{"formula": "MnAu6Ag2", "sg": "C2/m", "xc": "r2SCAN", "average volume per atom [Å3/atom]": 17.2}
{"formula": "Al3GaP3Sb", "sg": "Amm2", "xc": "GFN1-xTB (tight binding)", "average volume per atom [Å3/atom]": 22.5}
{"formula": "Ru2Sn3Pb", "sg": "Fmm2", "xc": "r²SCAN+rVV10", "average volume per atom [Å3/atom]": 19.9}
{"formula": "Nb3Ag", "sg": "Fm-3m", "xc": "r2SCAN", "average volume per atom [Å3/atom]": 17.8}
{"formula": "Hf2Ru", "sg": "P4/mmm", "xc": "r2SCAN", "average volume per atom [Å3/atom]": 18.6}
{"formula": "Ti3GaN", "sg": "P4/mbm", "xc": "PBEsol", "average volume per atom [Å3/atom]": 13.4}
{"formula": "Sc8Au6InSn", "sg": "C2/m", "xc": "PBEsol", "average volume per atom [Å3/atom]": 19.6}
{"formula": "Ga2AlN3", "sg": "C2221", "xc": "r2SCAN", "average volume per atom [Å3/atom]": 11.0}
{"formula": "MgZn2S2Te", "sg": "Imm2", "xc": "PET-OMat-S (machine-learned potential)", "average volume per atom [Å3/atom]": 24.2}
{"formula": "VMoPd", "sg": "P4/nmm", "xc": "PBEsol", "average volume per atom [Å3/atom]": 14.3}
{"formula": "Ca3In2As4", "sg": "C2/m", "xc": "HSE06", "average volume per atom [Å3/atom]": 28.2}
{"formula": "HfSn4SSe9", "sg": "Cm", "xc": "r²SCAN+D3(BJ)", "average volume per atom [Å3/atom]": 25.9}
{"formula": "K2Pb2AsSb", "sg": "P3m1", "xc": "HSE06", "average volume per atom [Å3/atom]": 36.1}
{"formula": "Ba4C4BrCl", "sg": "C2", "xc": "vdW-DF-cx", "average volume per atom [Å3/atom]": 25.8}
{"formula": "GeSi5", "sg": "Pmn21", "xc": "PBEsol", "average volume per atom [Å3/atom]": 20.4}
{"formula": "Ti2CoNi", "sg": "Amm2", "xc": "PBEsol", "average volume per atom [Å3/atom]": 13.0}
{"formula": "Mn3Re3Cd2Ge4", "sg": "Cmmm", "xc": "r²SCAN+rVV10", "average volume per atom [Å3/atom]": 17.5}
{"formula": "Ti2Sn3Se10", "sg": "C2/m", "xc": "rVV10", "average volume per atom [Å3/atom]": 25.4}
{"formula": "Hf4RuRh", "sg": "P4/mmm", "xc": "PBEsol", "average volume per atom [Å3/atom]": 18.1}
{"formula": "La2Y2Hf3", "sg": "Amm2", "xc": "PBEsol", "average volume per atom [Å3/atom]": 27.0}
{"formula": "VCr7", "sg": "Cmmm", "xc": "HSE06", "average volume per atom [Å3/atom]": 11.3}
{"formula": "La3MnGaS7", "sg": "P63", "xc": "MACE-MPA-0 (machine-learned potential)", "remark": "not the ground state", "average volume per atom [Å3/atom]": 23.3, "measured": "volume 22.68 Å³/atom (diffraction)"}
{"formula": "ZrIr5", "sg": "P2/m", "xc": "r2SCAN", "average volume per atom [Å3/atom]": 15.1}
{"formula": "AlS (aluminium monosulfide)", "sg": "Fm-3m", "xc": "PET-OMat-S (machine-learned potential)", "average volume per atom [Å3/atom]": 17.7}